First-principles data

[DFT (PBEsol)] Al1 O1 S3 W1 in P-1: K0 = 58 GPa
[DFT (PBEsol)] Al3NP2 in P63mc: K0 = 103 GPa
[vdW-DF3-opt1] O3 Pb1 W1 in Pm-3m: K0 = 216 GPa
[DFT (PBEsol)] Ag2 Ge1 S1 Te2 in Cmc21: K0 = 51 GPa
[DFT (PBEsol)] Mg4RhAg in P4/mmm: K0 = 65 GPa
[PET-OMAD-S (machine-learned potential)] TiV2C2 in Immm: K0 = 205 GPa
[r2SCAN meta-GGA] Cd3 Mg2 S4 Se1 in Cm: K0 = 58 GPa
[DFT (PBEsol)] SnHf2SiO8 in Immm: K0 = 221 GPa
[DFT (PBEsol)] Cu1 Ge2 P3 in Imm2: K0 = 88 GPa; vs measured: Cu1 Ge2 P3 (alloy, F-43m): bulk modulus 86.7 GPa
[PET-OMat-S (machine-learned potential)] HfTaRh2 in P-1: K0 = 196 GPa
[DFT (PBEsol)] Hf4C2SbP in P-6m2: K0 = 170 GPa
[MACE-MPA-0 (machine-learned potential)] Al1 In1 Zr2 in I4/mmm: K0 = 98 GPa
[DFT (PBEsol)] Ba1 P2 V2 in I4/mmm: K0 = 89 GPa
[DFT (PBEsol)] Cu2ZnSiO4 in C2/m: K0 = 162 GPa
[BEEF-vdW] CrAs2 (chromium diarsenide) in P-6m2: K0 = 91 GPa
[r2SCAN meta-GGA] Lu1 Mn2 Sb2 in P-3m1: K0 = 64 GPa
[MACE-MPA-0 (machine-learned potential)] TaNbWMo in I4/mmm: K0 = 274 GPa
[DFT (PBEsol)] Ag1 Li2 Na1 S4 Sr2 in Cm: K0 = 48 GPa
[r2SCAN meta-GGA] N1 Sn1 V3 in Pm-3m: K0 = 212 GPa
[DFT (PBEsol)] Pb1 Si7 in Cmm2: K0 = 72 GPa
[DFT (PBEsol)] V3Ta2WC6 in P4mm: K0 = 329 GPa
[DFT (PBEsol)] Cs2 Pt3 Te4 in Fmmm: K0 = 18 GPa
[MACE-MPA-0 (machine-learned potential)] Ca2 In4 Ni1 Pt1 in Amm2: K0 = 55 GPa
[PET-OMat-S (machine-learned potential)] C1 Ge2 Sn1 in R3m: K0 = 77 GPa
[PET-OMat-S (machine-learned potential)] Cu1 Pd7 in Fm-3m: K0 = 150 GPa
[DFT (PBEsol)] Mg3 Se4 Sn1 in Cmmm: K0 = 62 GPa
[DFT (PBEsol)] Ba1 Cu1 Ni1 Si1 in P-6m2: K0 = 73 GPa
[SevenNet-0+D3(BJ) (machine-learned potential)] Br1 Ga1 Se1 in P21/m (remark: doubtful: it relaxed to a cell whose proportions differ from the given one's by over 8%): K0 = 15 GPa
[DFT (PBEsol)] Li1 Rh6 Si4 in P-6m2: K0 = 206 GPa
[HSE06 hybrid DFT] BaCaNi2Si2 in P4mm: K0 = 29 GPa
[PET-OMat-S (machine-learned potential)] IrNiSi4 in P4/mmm: K0 = 161 GPa
[DFT (PBEsol)] Ag1 S4 Sc1 Sn1 in Imma: K0 = 74 GPa